Calculated properties

compound & space group & system & method & remark & result & experimental value \\
\hline
rhombohedral VTiZr$_2$C$_4$(11$\bar{2}$0) & R3m, No. 160 & 6.3 Å thick & HSE06 & - & theoretical band gap 0.0 eV & - \\
monoclinic WSrO$_4$ & C2/c, No. 15 & - & HSE06 & - & cell parameter a 5.447 Å; c 11.99 Å & - \\
monoclinic PuK$_2$Cl$_6$(001) & C2/m, No. 12 & 12.0 Å thick & LDA+U & - & highest spin magnetic moment among all atomic sites 3.983 μB & - \\
ordered In$_{0.5}$Ga$_{0.5}$As & - & (110)-oriented slab, approximately 8 Å thick, with Sb on the outermost As sites & HISS+SOC & - & E$_{vac}$ − E$_{CBM}$ 3.7 eV & - \\
orthorhombic Zr$_6$HfSc & Amm2, No. 38 & hafnium-site vanadium, on 1 of 4 sublattice sites & HISS & - & density of states N(E) averaged over approximately E$_F$ ± 0.4 eV 0.563 states/eV per atom & - \\
Cu4Zn2Sn2SeS7 & Cm & middle pair & MS0 & doubtful: it includes the strain energy of another functional's geometry & binding energy E$_b$ of the defect pair (negative for attraction) -0.003 eV & - \\
tetragonal CoCrV$_2$ & P4/mmm, No. 123 & - & PBEsol & - & density of states N(E) averaged over approximately E$_F$ ± 0.4 eV 1.015 states/eV per atom; spin polarization ratio near the Fermi energy 16.63 %; highest spin magnetic moment among all atomic sites 0.748 μB & - \\
hexagonal CoMnGe & P6$_3$/mmc, No. 194 & - & PBEsol & - & density of states N(E) averaged over approximately E$_F$ ± 0.2 eV 0.800 states/eV per atom; spin polarization ratio near the Fermi energy -12.59 %; highest spin magnetic moment among all atomic sites 2.392 μB & ordered moment = 2.4 μB (hexagonal Ni2In-type, for Mn, NMR) \\
tetragonal Tl$_2$PdNaF$_6$ & I4/mmm, No. 139 & neutral fluorine interstitial (F$_\text{i}$), 30 atoms per supercell, pure elements as reference & r2SCAN & - & defect formation energy -1.2 eV & - \\
cubic UGe$_3$(111) & Pm$\bar{3}$m, No. 221 & 9.6 Å thick & r²SCAN+SOC & - & electron work function 4.1 eV & - \\
CoMo$_2$B$_2$ & - & (100)-oriented slab, approximately 11 Å thick, with Ni on the outermost Co sites & HSE06 & - & theoretical band gap 0.0 eV & - \\
rhombohedral NiCaBa$_3$ & R$\bar{3}$m, No. 166 & nickel-site iron (Fe$_\text{Ni}$), on 1 of 7 sublattice sites & HSE03 & - & density of states N(E) averaged over approximately E$_F$ ± 0.4 eV 0.737 states/eV per atom; spin polarization ratio near the Fermi energy -0.50 %; net spin magnetization integrated over the cell 1.83 μB; highest spin magnetic moment among all atomic sites 2.847 μB & - \\
Sc4Ga2O & I4/mmm & (100) surface, 6.3 Å film & r2SCAN & - & density of states N(E) averaged over approximately E$_F$ ± 0.2 eV 0.997 states/eV per atom & - \\
CaSeO3 & P21/c & - & DSH & - & theoretical widest DOS gap near the Fermi level E$_F$ 7.607 eV; theoretical energy gap between occupied and unoccupied states 7.607 eV & - \\
tetragonal Cs$_4$TeHI & I4mm, No. 107 & - & HSE06 & - & theoretical band gap 3.0 eV & - \\
rhombohedral Al$_2$NiSr & R$\bar{3}$m, No. 166 & - & PBEsol & - & Θ$_D$ (elastic) 360.1 K & - \\
Mg2Si2P3As & C2 & Te substituting for As, 1 in 8 & HSE06 & - & theoretical widest DOS gap near the Fermi level E$_F$ 1.838 eV; theoretical energy gap between occupied and unoccupied states 0.000 eV & - \\
VCrRuGa & F-43m & (110) surface, 8.4 Å film & rev-vdW-DF2 & doubtful & density of states N(E) averaged over approximately E$_F$ ± 0.2 eV 0.761 states/eV per atom; spin polarization ratio near the Fermi energy -8.37 %; highest spin magnetic moment among all atomic sites 3.106 μB & - \\
MgCdRh8Zn4Ge2 & I4/mmm & - & PET-OMat-S (machine-learned potential) & - & volume 14 A^3/atom & - \\
MgCd2S2Te & P3m1 & I substituting for S (next to 1 Cd and 3 Mg), 1 in 18 & r2SCAN & - & cell parameter a 4.305 Å; c 10.55 Å; mean dopant-site bond length (CN = 4) 3.017 Å; change in cell volume per atom 2.099 % & - \\
gamma2-Al$_8$Mn$_5$ & R3m, No. 160 & manganese-site silver (Ag$_\text{Mn}$) (next to 6 Al and 6 Mn), on 1 of 10 sublattice sites & PBEsol & doubtful & energy of substitution 1.3 eV & - \\
tetragonal Rh$_5$IrS$_8$ & I$\bar{4}$m2, No. 119 & neutral carbon interstitial defect (C$_\text{i}$), 28-atom simulation cell & HSE06 & - & theoretical energy gap between occupied and unoccupied states 0.000 eV & - \\
orthorhombic PdCs$_2$TeSe & Pmc2$_1$, No. 26 & - & HSE06 & - & crystal density 5.376 g/cc; average nearest-neighbor distance ⟨d$_{NN}$⟩ 2.906 Å; cell parameter a 3.960 Å; cell parameter along the b axis 6.938 Å; c 13.02 Å; Te–neighbour distance averaged over the 2 closest atoms 2.633 Å & - \\
tetragonal MoFr$_2$OCl$_5$ & I4mm, No. 107 & - & BEEF-vdW & - & effective mass of electrons 2.53 m₀ & - \\
hexagonal AuCaAs(11$\bar{2}$0) & P$\bar{6}$m2, No. 187 & 10.8 Å thick & rev-vdW-DF2 & doubtful: it includes the strain energy of another functional's geometry & specific surface energy 0.9 J/m2 & - \\
MoSi2-type AlAu$_2$(101) & I4/mmm, No. 139 & 9.3 Å thick & r²SCAN+SOC & - & density of states N(E) averaged over approximately E$_F$ ± 0.2 eV 0.327 states/eV per atom & - \\
Y2MnGa3 & P63/mmc & (10-10) surface, 4.8 Å film & HSEsol & - & spin polarization ratio near the Fermi energy 23.81 %; highest spin magnetic moment among all atomic sites 4.176 μB & - \\
trigonal HfLaSbO$_6$ & P312, No. 149 & - & PBEsol & doubtful: two programs disagree under PBEsol & hole effective mass (harmonic mean over directions) 4.844 m₀ & - \\
tetragonal Ga$_3$NiBa(100) & I4mm, No. 107 & 11.0 Å thick & r2SCAN & - & specific surface energy 0.8 J/m2 & - \\
ScAu2AgGa2 & P-3m1 & - & r²SCAN-L & - & density of states N(E) averaged over approximately E$_F$ ± 0.4 eV 0.465 states/eV per atom & - \\
orthorhombic ordered Hf$_{0.5}$Ti$_{1.5}$Ga(110) & Pmc2$_1$, No. 26 & 9.5 Å thick & HSE03 & doubtful: it includes the strain energy of another functional's geometry & specific surface energy 2.1 J/m2 & - \\
orthorhombic Pd$_2$Ge$_3$ & Pnma, No. 62 & - & PET-OMat-S (machine-learned potential) & - & formation enthalpy -0.3 eV per atom & - \\